DFT results

Ge3O8Si in C2, No. 5 was studied in r2SCAN, where its lattice constant a equals 7.047 Å, its lattice constant b equals 7.040 Å and its lattice constant c equals 7.026 Å.
Ge2SeSnTe2 in P3m1, No. 156 was studied in HSEsol, where its calculated widest gap near the Fermi level equals 0.491 eV and its calculated gap between filled and empty levels equals 0.491 eV.
The (10-10) surface of hexagonal-diamond Ge in P63/mmc (13.9 Å film, hydrogen-capped) was studied in PBEsol, where its electron affinity equals 3.77 eV.
C_N (site 1 of 2) in AsGa5N2P2 in Cm, No. 8 (1 in every 6 substituted) was studied in r2SCAN, where its lattice constant a equals 6.231 Å, its lattice constant b equals 3.598 Å, its lattice constant c equals 15.28 Å, its mean distance from the doped site to its 4 nearest neighbours equals 2.068 Å and its change in volume per atom equals -0.270 %.
In the lab, LaAlO3 (R-3c) shows an electronic permittivity of 4.51 (perovskite, single crystal, FTIR reflectivity with factorized TO-LO fit) and a refractive index of 2 (single crystal, at 611 nm). rhombohedral LaAlO3 in R-3c was studied in PBE, where its mean electronic relative permittivity equals 4.704, its long-wavelength refractive index (mean over directions) equals 2.169 and its birefringence (extraordinary less ordinary index) equals -0.021.
Ca6N2BiSb in Fm-3m was studied in PBE, where its hole mass (harmonic mean over directions) equals 0.139 m_e, its shear modulus (Hill average) equals 47.98 GPa, its Young's modulus (Hill average) equals 112.0 GPa, its highest zone-centre vibration of the computed cell equals 401.4 cm⁻¹, its energy of mixing from Ca3NBi and Ca3NSb in the Pm-3m structure equals 0.818 meV/atom and its Poisson's ratio (Hill average) equals 0.167.
The (010) surface of CSi7 in Cm (9.1 Å film) was studied in PBEsol, where its surface energy equals 1.26 J/m2.
Measurements on the (110) surface of ZnSe (F-43m) find an ionisation energy of 6.82 eV ((110) face). The (110) surface of zinc-blende ZnSe in F-43m (6.0 Å film) was studied in PBEsol, where its ionization potential equals 5.67 eV.
Within vdW-DF, L12 Fe3Ni(1 1 1) in Pm-3m, No. 221 (4.0 Å thick film) is found to have a magnetic moment of 2.16 μB/atom.
Within PBE+D3, Se_Sb^0 (site 2 of 3) in BiSb3SeTe5 in Cm, No. 8 (pure-element reservoirs, 30-atom supercell) (remark: doubtful: it includes the strain energy of another functional's geometry) is found to have a formation energy of 1.22 eV.
In the lab, bulk HfSe2 (1T, P-3m1) shows a smallest direct gap of 2.02 eV (reflectivity). A sheet of 1T-HfSe2 in P-3m1 (4 layers) was studied in PBE+rVV10L, where its calculated smallest direct gap equals 1.371 eV.
Within r2SCAN, Mo2N3Ru in Cc, No. 9 is found to have a density of states within about 0.4 eV of the Fermi level of 0.459 states/eV per atom.